Crystal	Symmetry	System	Method	Remark	Result	measured
β-Ge₃N₄	P6₃/m	-	PBE	-	wavenumber of the lowest-lying optical phonon at the Brillouin zone centre (negative if imaginary) 105.3 cm^-1; average ε∞ 5.259; directionally averaged long-wavelength refractive index 2.293	Ge3N4 (Fd-3m): refractive index 2.4 (Brillouin scattering combined with laser ultrasonics)
AlB2-type ScB₂	-	-1.5% uniaxial strain along [1-100]	r2SCAN	without LO-TO splitting	highest-frequency Γ mode without LO–TO splitting 794 cm^-1	-
Ge₃Si₇	R3m	-	PBEsol	-	formation energy from the elements 0.01 eV per atom	-
ReAg₂Cl₆	R3̄	-	rev-vdW-DF2	-	net spin moment 0.33 Bohr magnetons per atom	-
LaFeTi₂O₆	I4̄2m	-	r2SCAN	-	average DOS within approximately ±0.2 eV of the Fermi level 0.398 states/eV per atom; spin polarization ratio near the Fermi energy -85.38 %; largest local magnetic moment (spin contribution) 3.491 μ_B	-
Sn₂GePb₅	P3m1	+0.75% uniaxial strain along [0001]	PBEsol	-	cell length a 4.694 Å; lattice parameter c 31.18 Å; density 7.514 g/cm3; mean distance to the closest neighbouring atom 2.850 Å; shortest bond length from Ge to its first coordination sphere 2.753 Å; longest Ge bond length in the first coordination shell 2.818 Å	-
TiPtSi₂	P2₁/m	-	PBEsol	-	average volume per atom 15.3 Å³ per atom	-
SnGeSeTe	Amm2	-0.75% biaxial strain in the (001) plane	SevenNet-l3i5 (machine-learned potential)	-	ΔE vs. the undeformed cell 1.187 meV/atom; average in-plane stress (σxx + σyy)/2 (tensile > 0) -0.903 GPa	-
Bi₅SbSeTe₈	-	two-dimensional crystal, +1.5% uniaxial strain along a shortest lattice vector	MACE-MPA-0 (machine-learned potential)	-	ΔE vs. the undeformed cell 1.044 meV/atom; uniaxial stress (tension positive) 0.670 N/m	-
Co₂Cu₇P₃	P3̄c1	-	PBE	-	largest local magnetic moment (spin contribution) 0.000 μ_B	-
BaSnCO	P3m1	on the lattice of BaGeCO	PBEsol	-	theoretical band-gap energy 0.99 eV	-
TiNbSi₄	I4/mmm	-	MACE-MPA-0 (machine-learned potential)	-	average volume per atom 16.5 Å³ per atom	-